1. Mg2AuAlTe4 in I-42m, on the lattice of Mg2AgAlTe4: PBEsol calculated direct gap Eg,dir 1.115 eV
2. CaPdO3 in P63mc: r2SCAN+rVV10 (remark: doubtful) electron effective mass 2.47 m₀
3. CsYCdSe3 in Cmcm, no. 63: PET-OMat-S (machine-learned potential) mean atomic volume 33.0 Å³/atom; vs experimental value: volume = 30.91 Å³/atom (153 K, diffraction)
4. Au6PbBi in Pmm2, no. 25: r2SCAN frequency of the lowest Γ-point optical mode (negative values denote imaginary frequencies) 25.03 1/cm